| crystal | symmetry | case | theory | remark | result | measured |
|---|---|---|---|---|---|---|
| ordered Ga0.5Al1.5O3 | R3, no. 146 | under uniaxial strain of -2% in the [0001] direction | PBE0@PBE | - | calculated band gap 7.03 eV | Ga0.5Al1.5O3 (alloy, R-3c): band gap = 7.88 eV (film, XPS energy-loss onset) |
| CoPdSi4 | P4/mmm, no. 123 | - | PET-OMat-S (machine-learned potential) | without LO-TO splitting | top optical phonon 365 cm⁻¹ | - |
| NiCo3B2 | Fmm2, no. 42 | - | vdW-DF-cx | - | density of states within about 0.2 eV of the Fermi level 1.223 states/eV per atom; spin polarisation near the Fermi level -50.45 %; largest spin moment on one atom 0.784 μB | - |
| GeSSe | I212121 | - | DFT (LDA) | doubtful: it relaxed to a cell whose proportions differ from the given one's by over 8% | volume 23.6 Å³ per atom | - |
| Ga2NaLi2 | I4/mmm, no. 139 | - | RPBE | - | volume 22.8 Å³ per atom | - |
| Ru2B3 | P63/mmc, no. 194 | (0001) plane strained biaxially by +1% | DFT-PBEsol | without LO-TO splitting | top optical phonon 720 cm⁻¹ | - |
| Mg4SSe3 | Pm | -2.4% uniaxial strain along [001] | HSE06@PBE | - | calculated band gap 3.69 eV | - |
| AuNi | R-3m, no. 166 | (0001) plane strained biaxially by -3% | DFT-PBE | - | strain normal to the (0001) plane 2.796 % | - |
| rutile germanium(IV) oxide | P42/mnm, no. 136 | - | DFT-PBE | - | density 5.928 g/cm³; mean distance to the nearest neighbour 1.903 Å; lattice constant a 4.488 Å; lattice constant c 2.911 Å; mean distance from the Ge site to its 6 nearest neighbours 1.918 Å | density = 6.239 g/cm³ (tetragonal, 298 K), a = 4.396, c = 2.863 Å (tetragonal) |
| Cs3BrI2 | C2/m, no. 12 | at a pressure of 3 GPa | AM05 | - | volume 38.8 Å³ per atom | - |
| Al | Im-3m | - | DFT-PBEsol | - | volume 16.6 Å³ per atom | Al (Fm-3m): volume = 16.60 Å³/atom (diffraction) |
| VTiTa2C4 | P2/m, no. 10 | (010) plane strained biaxially by -1% | DFT-PBEsol | - | density of states within about 0.2 eV of the Fermi level 0.399 states/eV per atom; energy relative to the unstrained cell 4.696 meV/atom; mean in-plane stress, positive in tension -6.927 GPa | - |
| CdSb-type zinc monoantimonide | - | under uniaxial strain of -1% in the [100] direction | hybrid DFT (HSE06) | - | calculated smallest direct gap 1.001 eV | - |
| NbTaLiNaSe6 | R3, no. 146 | - | DFT-PBEsol | - | mean electron mass 0.43 electron masses | - |
| MoSnS4 | - | sheet | hybrid DFT (HSE06) | doubtful: this k-mesh is coarse for a metal | work function 6.01 eV | - |
| bismuth orthophosphate | I41/amd, no. 141 | - | DFT (r2SCAN) | - | lowest optical phonon at the zone centre (negative if imaginary) 78.39 cm⁻¹ | - |